DFT results

At the RPBE level, Ti2ZnN MAX phase (compare: structure) shows a GGA-RPBE atomic volume of 13.57 Å3/atom and a RPBE formation energy of -0.935 eV per atom. According to RPBE, Cu3Te2 (#129) (compare: elements) has a GGA-RPBE atomic volume of 25.21 Å3/atom and a RPBE formation energy of -0.028 eV per atom. According to RPBE, IrB3S3 (#8) (compare: mixture) has a GGA-RPBE atomic volume of 12.53 Å3/atom and a RPBE formation energy of -0.200 eV per atom. According to RPBE, β-Li3N (P63/mmc) (compare: structure) has a GGA-RPBE atomic volume of 9.03 Å3/atom and a RPBE formation energy of -0.251 eV per atom. Measurements on Li3N (P6/mmm) find a volume of 11.36 Å³/atom (diffraction) and a formation enthalpy of -164 kJ/mol. According to RPBE, Nd6Cu16Al7 (#225) (compare: mixture) (remark: 4f levels left out) has a GGA-RPBE atomic volume of 17.75 Å3/atom and a RPBE formation energy of -0.317 eV per atom. At the RPBE level, La3Mg3Ni2Au (P-62m) (compare: mixture) shows a GGA-RPBE atomic volume of 24.25 Å3/atom and a RPBE formation energy of -0.406 eV per atom. According to RPBE, Bi2GeTe4 (R-3m) (compare: mixture) has a GGA-RPBE atomic volume of 40.08 Å3/atom and a RPBE formation energy of -0.191 eV per atom. Measurements on it find a volume of 29.61 Å³/atom (diffraction) and a formation enthalpy of -114 kJ/mol. At the RPBE level, Pt5Si2 (#140) (compare: mixture) shows a GGA-RPBE atomic volume of 15.29 Å3/atom and a RPBE formation energy of -0.556 eV per atom. At the RPBE level, LiMgPtSb (#216) (compare: mixture) shows a GGA-RPBE atomic volume of 17.93 Å3/atom and a RPBE formation energy of -0.583 eV per atom. At the RPBE level, HfIrSn (#189) (compare: structure) shows a GGA-RPBE atomic volume of 19.66 Å3/atom and a RPBE formation energy of -0.641 eV per atom. At the RPBE level, Mo2MnB4 (#71) (compare: mixture) shows a GGA-RPBE atomic volume of 9.49 Å3/atom, a RPBE formation energy of -0.357 eV per atom and a maximum local magnetic moment (RPBE) of 2.46 Bohr magnetons. According to RPBE, PbMo6S8 (#148) (compare: mixture) has a GGA-RPBE atomic volume of 20.03 Å3/atom, a RPBE formation energy of -0.612 eV per atom and a maximum local magnetic moment (RPBE) of 0.00 Bohr magnetons. Experiment gives it a volume of 18.63 Å³/atom (diffraction). According to RPBE, SrCN2 (#140) (compare: structure) has a GGA-RPBE atomic volume of 14.98 Å3/atom and a RPBE formation energy of -0.659 eV per atom. As measured, SrCN2 (R-3m) has a volume of 17.12 Å³/atom (293 K, diffraction). As measured, SrCN2 (phase not stated) has a formation enthalpy of -72.5 kcal/mol (298 K). According to RPBE, ZrTiN2 (#166) (compare: mixture) has a GGA-RPBE atomic volume of 11.06 Å3/atom and a RPBE formation energy of -1.490 eV per atom. At the RPBE level, Li3P (Fm-3m) (compare: structure) shows a GGA-RPBE atomic volume of 13.55 Å3/atom and a RPBE formation energy of -0.650 eV per atom. Measurements on Li3P (P63/mmc) find a volume of 14.63 Å³/atom (167 K, diffraction). At the RPBE level, orthorhombic perovskite ScAlO3 (compare: mixture) shows a GGA-RPBE atomic volume of 9.78 Å3/atom and a RPBE formation energy of -3.028 eV per atom. As measured, it has a volume of 9.30 Å³/atom (293 K, diffraction). At the RPBE level, TaSiSb (#129) (compare: mixture) shows a GGA-RPBE atomic volume of 18.79 Å3/atom and a RPBE formation energy of -0.263 eV per atom. According to RPBE, LaCo4B4 (#86) (compare: mixture) has a GGA-RPBE atomic volume of 10.91 Å3/atom and a RPBE formation energy of -0.423 eV per atom. According to RPBE, Ti3Ta2Ga2C4 (#166) (compare: mixture) has a GGA-RPBE atomic volume of 13.04 Å3/atom and a RPBE formation energy of -0.659 eV per atom.